crystal, space group, case, theory, remark, result, experiment
AlLiGe, F-43m, -, DFT (PBEsol), -, E_form -0.3 eV/atom, -
SnO₂, P4₂/nmc, -, DFT (r2SCAN), -, CBM effective mass 0.18 m_e, SnO2 (P42/mnm): electron mass 0.3 m_e (density-of-states)
Sb₂Te₃, -, two-dimensional structure, hybrid DFT (HSE06), -, calculated energy band gap 1.1 eV, -
rutile-type SiO₂, -, -, DFT (LDA), -, length of lattice vector a 4.163 angstrom; lattice constant c 2.673 angstrom; ρ 4.308 g cm⁻³; average nearest-neighbor distance ⟨dNN⟩ 1.760 angstrom, "a = 4.18, c = 2.667 Å (diffraction), density 4.287 g/cm³ (stishovite)"
Co₁₀TiCa, P6/mmm, -, rev-vdW-DF2, doubtful, average volume per atom 13 Å^3/atom, -
MnLaPS, P4/nmm, -, DFT (PBEsol), -, average volume per atom 18 Å^3/atom, -
GeTi₃O₈, P312, "ε_[0001] = -3%, uniaxial", DFT (LDA), -, CBM effective mass 1.48 m_e, -
Ni₂PtIrSi₄, Pm, "ε_[001] = +0.5%, uniaxial", DFT (r2SCAN), -, length of lattice vector a 5.285 angstrom; b-axis length 3.472 angstrom; lattice constant c 5.863 angstrom; ρ 9.523 g cm⁻³; average nearest-neighbor distance ⟨dNN⟩ 2.351 angstrom; min. Ir–1NN distance 2.324 angstrom, -